Calculated properties

| Compound | Space group | Theory | Result | expt. |
|---|---|---|---|---|
| YHfTaO₆ | P312 | r2SCANh | calculated minimum vertical gap between the valence and conduction bands 5.62 eV; calculated band gap with SOC 5.58 eV; mass per unit volume 7.67 g/cm3; decomposition energy (negative if stable) 84 meV atom⁻¹ | - |
| TlInGa2P4 | I-4 | HSE | calculated minimum vertical gap between the valence and conduction bands 1.44 eV; calculated band gap with SOC 1.40 eV; mass per unit volume 5.22 g/cm3; decomposition energy (negative if stable) 63 meV atom⁻¹ | - |
| HfZrCl8 | Cc | HSE | calculated minimum vertical gap between the valence and conduction bands 4.14 eV; calculated band gap with SOC 4.12 eV | - |
| SrSnAs₂ | I-42d | HSE06+D3 | calculated minimum vertical gap between the valence and conduction bands 0.86 eV; calculated band gap with SOC 0.85 eV; mass per unit volume 5.26 g/cm3; decomposition energy (negative if stable) 125 meV atom⁻¹ | - |
| LaGaGeO₅ | Pbam | HSE | calculated minimum vertical gap between the valence and conduction bands 4.71 eV | - |
| InWO₄ | Pnma | r²SCAN | calculated minimum vertical gap between the valence and conduction bands 3.49 eV | - |
| InGeSe | R-3m | HSE06+D3 | calculated minimum vertical gap between the valence and conduction bands 0.84 eV; calculated band gap with SOC 0.81 eV; mass per unit volume 5.66 g/cm3; decomposition energy (negative if stable) 10 meV atom⁻¹ | - |
| MnSi3P5 | P1 | HSE | calculated minimum vertical gap between the valence and conduction bands 1.95 eV | - |
| BeGeN₂ | Pmc2₁ | HSEsol | calculated minimum vertical gap between the valence and conduction bands 4.95 eV; mass per unit volume 5.07 g/cm3; decomposition energy (negative if stable) -162 meV atom⁻¹ | band gap = 4.9 eV (powder, diffuse reflectance) |
| Li₃ScTiV₃Co₅Ge₅ | Cm | HSE | calculated minimum vertical gap between the valence and conduction bands 1.63 eV | - |
| SiAs₅ | P2/m | HSE | calculated minimum vertical gap between the valence and conduction bands 1.00 eV; calculated band gap with SOC 0.90 eV | - |
| BaIn₂O₄ | Pna2₁ | r2SCANh | calculated minimum vertical gap between the valence and conduction bands 2.99 eV; mass per unit volume 5.76 g/cm3; decomposition energy (negative if stable) 109 meV atom⁻¹ | BaIn2O4 (monoclinic, P21/c): band gap = 2.8 eV (powder, diffuse reflectance) |